DFT results

## thallium monofluoride-I
optB86b-vdW results
cell volume per atom: 21.4 A^3/atom
experiment: volume 21.91 Å³/atom (diffraction)

## olivine dimagnesium silicate, element: Si, hole: whole
r2SCAN, with a whole hole results
energy of the first inflection in the silicon K-edge XANES in the full core-hole (FCH) approximation: 1845.9 eV
position of the first Si K-edge XANES peak (full core hole): 1846.5 eV
absorption cross-section at the first Si K-edge peak with a full core hole: 0.499 Mb
Si K-edge XANES main peak position with a full core hole: 1846.5 eV

## half-Heusler ZrIrSb
r2SCAN+rVV10 results
E_form: -1.09 eV per atom

## InGeTe3 (R-3)
rev-vdW-DF2 results
net magnetization: 0.00 μB/atom

## monoclinic gallium sesquioxide
an independent-particle absorption spectrum (r2SCAN+rVV10, shifted to HSE06's gap) results
birefringence (λ = 589 nm): 0.021
n at 589 nm: 1.89
theoretical absorption onset offset E_onset − E_g: 0.10 eV
experiment: refractive index 1.93

## TiNbRu2 (Fm-3m)
linear response in r2SCAN results
EPC constant λ calculated with r2SCAN: 1.25

## CuMg2I2Br3 (P21/m)
DFT-HSE06 results
theoretical smallest valence-to-conduction band separation at the same k-point: 3.35 eV

## sodium aluminum tetrafluoride (NaAlF4) (Cmc21)
r2SCAN+rVV10 results
theoretical band gap E_g: 7.74 eV

## LiCu2Br3 (Imm2)
DFT-HSE06 results
theoretical smallest valence-to-conduction band separation at the same k-point: 2.94 eV

## CaPb2F6 (I4/mmm)
DFT-r2SCAN results
low-frequency dielectric constant: 18.1

## Ni3B (Pnma)
r2SCAN, harmonic results
lowest Γ-point optical phonon frequency (r2SCAN, negative if imaginary): 115 cm^-1
highest q = 0 phonon frequency from the analytic part of the r2SCAN dynamical matrix: 654 cm^-1
ω_min at cell-doubling q-points (r2SCAN, negative if imaginary): 76 cm^-1
most negative vibrational frequency with the r2SCAN meta-GGA (0 if all frequencies are real): 0 cm^-1
ω_max (r2SCAN): 654 cm^-1
mean vibrational frequency from the r²SCAN functional: 288 cm^-1

## Cs2Na3TaO5 (C2/c)
DFT-r2SCAN results
cell volume per atom: 17.0 A^3/atom

## ThMn2Ga3 (P6/mmm)
DFT-r2SCAN results
root-mean-square Fermi speed ⟨v_F²⟩^(1/2): 4.99 10⁵ m/s
ω_p↑² − ω_p↓² (↑ majority spin, ↓ minority spin): 2.9 eV²

## RbTlH2S2 (I4/m)
DFT-HSE06 results
theoretical smallest valence-to-conduction band separation at the same k-point: 2.94 eV
mass per unit volume: 4.36 g/cm³
formation energy with respect to competing phases: 31 meV per atom

## SrPbBi (P63/mmc)
DFT-r2SCAN results
E_form: -0.50 eV per atom

## KNbN2 (I-42d)
a fit to the RPA's screening (on r2SCAN's bands) results
inverse screening length μ: 1.25 Å⁻¹

## indium(I) tetrafluoroborate (InBF4) (R3m)
G0W0 from r2SCAN results
minimum direct G0W0 band gap (r2SCAN starting point): 8.01 eV
minimum direct gap minus fundamental gap from G0W0 on top of r2SCAN: 0.00 eV

## ThTe2I2 (C2/m)
r2SCAN+rVV10, averaged at 300 K results
average hole effective mass: 1.43 mₑ

## Cu2GaAlTe4 (I-42m)
DFT-r2SCAN results
mass per unit volume: 5.57 g/cm³
formation energy with respect to competing phases: 9 meV per atom
cohesive energy per atom: 3.29 eV per atom

## HoPd2Ge2 (I4/mmm)
DFT-r2SCAN results
mass per unit volume: 9.63 g/cm³
formation energy with respect to competing phases: -5 meV per atom
total density of states (TDOS) at E_F: 0.47 per eV per atom

## CsCuTeO3 (C2/m), temperature: 300
Boltzmann equation in PET-MAD, on a structure that the potential relaxed and DFT didn't results
mean LTC at room temperature (phonon Boltzmann equation, machine-learned force field): 0.71 W/(m·K)
κ_ph at room temperature along the most thermally conductive direction, from the BTE using a machine learning potential (MLP): 1.05 W/(m·K)
LTC in the most thermally resistive direction at room temperature from the phonon Boltzmann equation with MLIP force constants: 0.44 W/(m·K)
max-to-min anisotropy ratio of the phonon thermal conductivity at room temperature from BTE calculations with a machine-learned force field: 2.37
direction-averaged LTC in the isotopically pure limit at room temperature (MLP-based phonon BTE): 0.71 W/(m·K)
phonon ⟨Γ/ω⟩ at room temperature (MLIP, BTE): 4.7 %

## CuHgSeCl (Pmc21)
r2SCAN+D4 results
smallest energy separation to the next band among states near the valence band maximum: 0.01 eV
smallest principal effective mass of holes: 0.47 mₑ
effective hole mass m_h* along the direction of largest mass: 23.96 mₑ
vertical energy spacing from the valence band edge to the next band below: 0.19 eV
maximum-to-minimum intralayer m_h* ratio: 6.3
minimum in-plane hole mass m_h*: 0.47 mₑ

## tellurium(IV) oxide (TeO2) (Pbcn)
DFT-PBE results
net magnetization: 0.00 μB/atom

## LiAgZnS2 (P2/m)
r2SCAN+rVV10 results
cell volume per atom: 17.4 A^3/atom